DFT results

| Formula | Symmetry | Case | Functional | Remark | Result | experiment |
|---|---|---|---|---|---|---|
| Cu7NaK6Te7 | P63/m | - | HSE06 | - | calculated electronic band gap Eg with SOC included 1.51 eV | - |
| MgPbTeO6 | P321 | - | r2SCAN | - | incompressibility 146 GPa | - |
| SrHf18C4N17 | C2/m | - | r2SCAN | - | γ (most stable face and termination) 0.74 J/m^2 | - |
| Al2TlS3 | P-3m1 | - | r2SCAN | - | ρ 4.22 g/cm^3; signed distance to the hull of all other phases (positive above) 97 meV atom⁻¹; cohesive energy of the solid 3.99 eV/atom; DOS at EF 0.16 per eV per atom | - |
| Hf2PbN | P63/mmc | (0001) surface | r2SCAN | on the Hf side of (0001), next to Hf | r2SCAN E_act for H2O_ads dissociation 0.21 eV; TS energy for H2O bond scission calculated with the r2SCAN meta-GGA -0.63 eV; H2O dissociated-state energy with the fragments next to each other (r2SCAN meta-GGA) -4.13 eV | - |
| Ni3Sn2Ir4Te6 | P-3m1 | - | r2SCAN+rVV10 | - | modulus of elasticity in shear 41 GPa; modulus of elasticity 110 GPa | - |
| HfSc2CoO6 | Ibca | - | r2SCAN+U | - | volume per atom 11.8 Å3/atom | - |
| AlTi4GeSi6 | P-1 | (0 0 1) surface plane | r2SCAN | on (001), next to Ge, Si and Ti | dissociative adsorption barrier of gas-phase N2 (r2SCAN) 0.33 eV | - |
| MgNi7Sn4O16 | R-3m | (10-11) surface | r2SCAN | - | γ_surf 1.52 J/m^2 | - |
| Rb2Mg2SbAs | P4mm | - | HSE06 | - | calculated bandgap energy 1.61 eV | - |
| zinc-blende GaP | F-43m | (1 1 0) surface plane | r2SCAN+rVV10 | - | CBM depth below vacuum (semi-local functional) 3.74 eV; E_vac − E_VBM (semilocal DFT) 5.52 eV | electron affinity = 3.74 eV ((110) face, photoemission ionisation energy less the band gap), ionisation energy = 6.01 eV ((110) face) |
| Li2In | Cmcm | - | r2SCAN | - | modulus of elasticity in shear 23 GPa; modulus of elasticity 55 GPa | - |
| Hg2Ta3Zr2C4 | P-3m1 | - | PBEsol | - | ρ 12.62 g/cm^3; signed distance to the hull of all other phases (positive above) 15 meV atom⁻¹; DOS at EF 0.27 per eV per atom | - |
| Rh3Ni2 | P21/m | - | r2SCAN | - | net spin moment 1.06 μB per atom | - |
| D022 Ga3Hf | I4/mmm | - | r2SCAN | - | net spin moment 0.00 μB per atom | - |
| Hf5ScS8 | Cm | - | r2SCAN | - | E_f -1.77 eV/atom | - |